* MoNbTa₂P₄ (#156), (0001) biaxial strain, ε = +1.5%: PBEsol electronic DOS in a window of about ±0.2 eV centered on the Fermi energy 0.299 states/eV per atom, strain energy Es 5.841 meV/atom, average in-plane stress (tensile positive) 4.283 GPa
* In3AlP3Sb (Amm2): PET-MAD-S 1.6 (machine-learned potential) frequency of the lowest Γ-point optical mode (negative values denote imaginary frequencies) 45.74 1/cm
* In3AlN4 (P3m1): GFN1-xTB (tight binding) bulk modulus B 80 GPa
* CuYSe₂ (#14): PBEsol average volume per atom 20 Å³ per atom
* MnBaSb₂ (#139), under an applied pressure of 2 GPa: SevenNet-0 (machine-learned potential) average volume per atom 29 Å³ per atom; vs measured: MnBaSb2 (I4/mmm) at ambient pressure: volume = 31.22 Å³/atom (diffraction)
* Cd₄Te₃Se (#215): PBE average volume per atom 35 Å³ per atom
* simple cubic Sb: PBEsol bulk modulus B 65 GPa; vs measured: Sb (R-3m): bulk modulus = 38.3 GPa (measurement temperature between 1 and 300 K)
* marcasite-type FeP₂ (#58): PET-OMat-S (machine-learned potential) frequency of the lowest Γ-point optical mode (negative values denote imaginary frequencies) 204.1 1/cm
* calcite-type NaNO₃, ε_biax = +2.4% in the (0001) plane, all other strains zero: PBEsol strain energy Es 2.465 meV/atom, average in-plane stress (tensile positive) 1.786 GPa
* Fe₂YDyO₆ (#26): PBE+U lattice constant a 7.698 Å, unit-cell parameter b 5.321 Å, length of lattice vector c 5.630 Å
* MoWNb₂Se₈ (#25), uniaxially strained by -2.25% along [001], zero transverse strain: PBE+D3(BJ) (remark: doubtful: the average over energy may be far from the value at the Fermi level itself, and can even change the other way) electronic DOS in a window of about ±0.4 eV centered on the Fermi energy 0.480 states/eV per atom
* LaCoAl2 (Cmmm): PET-OMat-S (machine-learned potential) frequency of the lowest Γ-point optical mode (negative values denote imaginary frequencies) 54.99 1/cm
* WTaS₂Se₂ (#187): PBE electronic DOS in a window of about ±0.2 eV centered on the Fermi energy 0.440 states/eV per atom
* Ta₂SrBaO₆ (#38), +0.8% strain applied along the [100] axis: PBE lattice constant a 7.846 Å, unit-cell parameter b 3.192 Å, length of lattice vector c 10.95 Å, crystallographic density Dx 8.272 g/cm3, avg. NN distance rNN 2.188 Å, smallest first-neighbour distance of oxygen 2.028 Å
* As₂Te₂Se, 2D form: PBEsol EA 4.1 eV
* Na2PdC2 (P-3m1), -1% biaxial strain in the (0001) plane: PET-OMat-S (machine-learned potential) strain energy Es 0.851 meV/atom, average in-plane stress (tensile positive) -0.752 GPa
* MnCoFe₂ (#166): PET-OMat-S (machine-learned potential) bulk modulus B 94 GPa
* V₃W₂C₅ (#119): SCAN electronic DOS in a window of about ±0.2 eV centered on the Fermi energy 0.605 states/eV per atom
* GeSc2TiO6 (R3), -1% biaxial strain in the (0001) plane: LDA average volume per atom 11 Å³ per atom
* rammelsbergite (NiAs₂) (#58), (001) biaxial strain, ε = -0.8%: PBEsol electronic DOS in a window of about ±0.2 eV centered on the Fermi energy 0.385 states/eV per atom, strain energy Es 1.373 meV/atom, average in-plane stress (tensile positive) -1.651 GPa
* TiHfY₂O₇ (#8), under an applied pressure of 10 GPa: r²SCAN0 calculated band gap Eg 5.7 eV
* wurtzite InAs (P63mc): SevenNet-l3i5 (machine-learned potential) bulk modulus B 50 GPa; vs measured: InAs (F-43m): bulk modulus = 57.9 GPa (from measured elastic constants)
* hexagonal La₂O₂S (#164), (0001) biaxial strain, ε = +0.75%: MACE-MPA-0 (machine-learned potential) frequency of the lowest Γ-point optical mode (negative values denote imaginary frequencies) 85.18 1/cm
* Sn₈AuCu (#21): PBEsol average volume per atom 24 Å³ per atom
* AlNiCoTa (#99): PET-OMat-S (machine-learned potential) shear modulus (VRH average) 83.98 GPa, Young's modulus (Voigt–Reuss–Hill average) 219.1 GPa, C11 275.0 GPa, C12 146.6 GPa, C13 144.2 GPa, C33 264.1 GPa
* CsMnF3 (Pm-3m), on the lattice of RbMnF3: PBEsol Debye temperature (elastic) 352.3 K
* AlN, (10-10) biaxial strain, ε = +1.6%: PBEsol calculated direct band gap 3.981 eV; vs measured: unstrained AlN (2H, P63mc): band gap = 6.2 eV (direct)
* Ga₂YN₃ (#11): PBE electron effective mass m* 0.23 m_e
* YSc2InN4 (I4/mmm): PET-MAD-S 1.6 (machine-learned potential) frequency of the lowest Γ-point optical mode (negative values denote imaginary frequencies) 161.7 1/cm
* B2 GaCo, -1.6% strain applied along the [111] axis: PBE average volume per atom 12 Å³ per atom; vs measured: unstrained GaCo (Pm-3m): volume = 11.92 Å³/atom (diffraction)
* GaTlS₂, 2D form: HSE06@PBE calculated direct band gap 2.140 eV
* NbFeBa₂O₆ (#123): r²SCAN (remark: not the ground state) electronic DOS in a window of about ±0.2 eV centered on the Fermi energy 0.148 states/eV per atom, spin polarisation of the electronic states near the Fermi level -55.31 %, largest on-site spin moment 4.000 μ_B